rock-salt PbS, shear strain of +1.5% between the [110] and [001] directions
functional: rVV10
remark: without LO-TO splitting
top optical phonon: 67 cm-1
measured: unstrained PbS (Fm-3m): highest zone-centre phonon 65 cm⁻¹ (at 300 K)

ZrCu2Ge2 (#139)
functional: PBEsol
remark: without LO-TO splitting
top optical phonon: 310 cm-1

La2Pt (I4/mcm)
functional: HSE06
remark: without LO-TO splitting
top optical phonon: 121 cm-1

post-perovskite CaSnO3, +2% [100] uniaxial strain, lateral dimensions fixed
functional: r2SCAN+D3(BJ)-ATM
remark: without LO-TO splitting
top optical phonon: 693 cm-1